First-principles data

formula  space group  case  experimental value  theory  remark  result
Al1 B1 Cu2 Se4  I-4, no. 82  Ge-on-B substitution (Ge_{B}), 1 in 4  -  DFT-HSE06  -  calculated widest gap near the Fermi level 1.075 eV; calculated gap between filled and empty levels 0.000 eV
Ba3 O9 Sr1 Ta2  P-3m1, no. 164  Ge-on-Ta substitution (Ge_{Ta}), 1 in 4  -  LC-ωPBE  -  calculated widest gap near the Fermi level 5.598 eV; calculated gap between filled and empty levels 0.000 eV; net spin moment of the cell 1 μB; largest spin moment on one atom 0.294 μB
P2 Sr1 Zn2  P-3m1, no. 164  -  band gap = 1.7 eV (powder, diffuse reflectance)  DFT-r2SCAN  -  calculated widest gap near the Fermi level 1.089 eV; calculated gap between filled and empty levels 1.089 eV
As4 Ca3 Cu2 Mg2  P-3m1, no. 164  -  -  MS1  -  calculated widest gap near the Fermi level 0.487 eV; calculated gap between filled and empty levels 0.487 eV
C4 Ca1 O4  I41/amd, no. 141  neutral vacancy on the C sublattice (V_{C}) (2-fold site), 36-atom cell  -  DSH  -  calculated widest gap near the Fermi level 5.808 eV; calculated gap between filled and empty levels 5.808 eV; net spin moment of the cell 2 μB; largest spin moment on one atom 0.888 μB
β-Y2Si2O7  -  W-on-Y substitution (W_{Y}), 1 in 6  -  DFT-HSE06  -  calculated widest gap near the Fermi level 3.364 eV; calculated gap between filled and empty levels 2.987 eV; net spin moment of the cell 3 μB
ordered GaP0.5As0.5  Cm, no. 8  Si-on-As substitution (Si_{As}) (site 2 of 2), 25% Si  undoped GaP0.5As0.5 (alloy, F-43m): band gap = 2.0 eV (300 K)  LDA+SOC  -  calculated widest gap near the Fermi level 0.571 eV; calculated gap between filled and empty levels 0.000 eV
Hf1 O8 Si1 Ti2  P2, no. 3  N-on-O substitution (N_{O}) (next to 1 Si), 1 in 16  -  RS-DDH  -  calculated widest gap near the Fermi level 3.131 eV; calculated gap between filled and empty levels 3.131 eV; net spin moment of the cell 1 μB; largest spin moment on one atom 0.663 μB
Br2 I4 Sn3  P-3m1, no. 164  -  -  DD-r2SCANH  -  calculated widest gap near the Fermi level 2.709 eV; calculated gap between filled and empty levels 2.709 eV
Mg2 S2 Se1 Zn1  Cmc21, no. 36  -  -  HISS  -  calculated widest gap near the Fermi level 4.344 eV; calculated gap between filled and empty levels 4.344 eV
wurtzite ZnTe  P63mc, no. 186  Ca-on-Zn substitution (Ca_{Zn}), 1 in 18  ZnTe (P63mc): band gap = 2.3 eV (nanostructure, micro-photoluminescence of single nanowires at room temperature)  GW (G0W0 from r2SCAN)  -  calculated widest gap near the Fermi level 2.390 eV; calculated gap between filled and empty levels 2.390 eV
chalcopyrite CdGeP2  I-42d  Re substituting for Cd, 1 in 10  undoped CdGeP2 (I-42d): band gap = 1.7 eV (single crystal, absorption edge and electroreflectance)  MS0  -  calculated widest gap near the Fermi level 0.654 eV; calculated gap between filled and empty levels 0.000 eV
Gd2 O4 Sr1  Fd-3m, no. 227  -  Gd2 O4 Sr1 (Pnma): ordered moment = 6.8 μB (for Gd, 1.6 K, powder neutron diffraction)  DFT-HSE06  -  calculated widest gap near the Fermi level 4.910 eV; calculated gap between filled and empty levels 4.910 eV; largest spin moment on one atom 6.840 μB
ordered InSe0.75S0.25  P-3m1, no. 164  neutral vacancy on the S sublattice (V_{S}), 48-atom cell  -  HSE06+D3(BJ)  -  calculated widest gap near the Fermi level 0.934 eV; calculated gap between filled and empty levels 0.934 eV
Mg2 O4 Ti1  P4122, no. 91  Bi-on-Mg substitution (Bi_{Mg}) (6-fold site), 1 in 8  -  DFT-HSE06  doubtful  calculated widest gap near the Fermi level 1.687 eV
stishovite (SiO2)  -  C-on-Si substitution (C_{Si}), 1 in 16  undoped SiO2 (P42/mnm): optical gap = 8.75 eV (single crystal, 290 K, optical absorption threshold)  v2-sregTM  -  calculated widest gap near the Fermi level 3.139 eV; calculated gap between filled and empty levels 3.139 eV
Ag1 C1 N1 O1  P21/m, no. 11  Cl-on-O substitution (Cl_{O}), 1 in 8  -  r2SCAN+D3(BJ)  -  calculated widest gap near the Fermi level 2.280 eV; calculated gap between filled and empty levels 0.022 eV
Ag1 B1 C4 N4  P-43m, no. 215  Ga-on-B substitution (Ga_{B}), 1 in 4  -  DFT (LDA)  -  calculated widest gap near the Fermi level 4.109 eV; calculated gap between filled and empty levels 4.109 eV
chalcopyrite-type BeSiP2  -  Mg-on-Be substitution (Mg_{Be}), 1 in 16  -  DFT-HSE06  -  calculated widest gap near the Fermi level 1.850 eV; calculated gap between filled and empty levels 1.850 eV
delafossite ScCuO2  R-3m  Hf substituting for Sc, 1 in 13  undoped ScCuO2 (3-layer polytype, R-3m): optical gap = 3.88 eV (powder, UV-vis absorption spectra)  DFT-HSE06  -  calculated widest gap near the Fermi level 3.557 eV; calculated gap between filled and empty levels 0.000 eV
zinc-blende AlP  -  Sb-on-P substitution (Sb_{P}), 1 in 27  undoped AlP (zincblende, F-43m): band gap = 2.45 eV (298 K, indirect)  r2SCAN+rVV10  -  calculated widest gap near the Fermi level 1.665 eV; calculated gap between filled and empty levels 1.665 eV
ordered CdSe0.5Te0.5  Pmc21, no. 26  Sb-on-Se substitution (Sb_{Se}), 1 in 8  -  r2SCAN+D3(BJ)-ATM  -  calculated widest gap near the Fermi level 0.500 eV; calculated gap between filled and empty levels 0.164 eV
Li1 O8 Sb3  P21/c, no. 14  neutral vacancy on the O sublattice (V_{O}) (site 1 of 4), 48-atom cell  -  HISS  -  calculated widest gap near the Fermi level 3.085 eV; calculated gap between filled and empty levels 3.085 eV
B1 Mg3 N3  P63/m, no. 176  neutral vacancy on the Mg sublattice (V_{Mg}), 28-atom cell  -  DD-PBE0  -  calculated widest gap near the Fermi level 3.460 eV; calculated gap between filled and empty levels 3.460 eV